Formula & Space group & Case & experimental value & Method & Remark & Workfunction [eV] \\
\hline
(001) orthorhombic SrIrO3 surface & - & 8.3 Å slab & SrIrO3 (orthorhombic perovskite, Pnma): work function = 5.3 eV (film, XPS secondary electron cut-off) & r²SCAN & - & 5.2 \\
(11-20) hexagonal Nb4AlC2As surface & P-6m2, #187 & 6.4 Å slab & - & r2SCAN+D3(BJ) & - & 3.8 \\
(001) tetragonal Ti2As surface & I4/mmm, #139 & 7.0 Å slab & - & BEEF-vdW & - & 3.4 \\
MoRuNi & - & (010)-oriented film, ca. 8 Å thick, in the ordered crystal's own setting & - & HISS & - & 4.8 \\
(100) tetragonal CeCu2Si2 surface & I4/mmm, #139 & 6.0 Å slab & - & PBEsol & - & 4.0 \\
Fe2GeO5 & Cmcm & (001) surface, 4.7 Å film & - & r²SCAN & - & 5.7 \\
(110) orthorhombic Co2PtCu2 surface & Immm, #71 & 6.3 Å slab & - & r²SCAN & - & 5.0 \\
FeIrB & - & (100)-oriented film, ~8 Å thick, indexed on the ordered crystal's axes, outermost Fe replaced by Ru & - & HSE06 & - & 4.9 \\
GeSeTe & P3m1 & sheet, 1 layer & - & HSE06+D3(BJ) & doubtful & 5.3 \\
Ca2Pd2Ga & C2/c & (100) surface, 19.1 Å film & - & PBEsol & - & 3.2 \\
Ba2Pt & - & (11-20)-oriented film, about 9 Å thick, with palladium in place of the outermost platinum & - & HSE06 & doubtful & 2.3 \\
(0001) hexagonal InSn3 surface & P63/mmc, #194 & 8.2 Å slab & - & PBEsol & - & 3.8 \\
monoclinic TiNiSnS3 & P21/m, #11 & nanosheet, number of layers: 1 & - & HSE06 & doubtful & 3.9 \\
(111) cubic WAl surface & Fd-3m, #227 & 10.8 Å slab & - & r2SCAN+rVV10 & - & 4.7 \\
(101) tetragonal Rh5Ni4 surface & I4/mmm, #139 & 9.9 Å slab & - & HSE06 & - & 4.4 \\
kotulskite (palladium monotelluride) & P63/mmc, #194 & (11-20) face, 10.4 Å slab & - & r2SCAN+rVV10 & - & 4.8 \\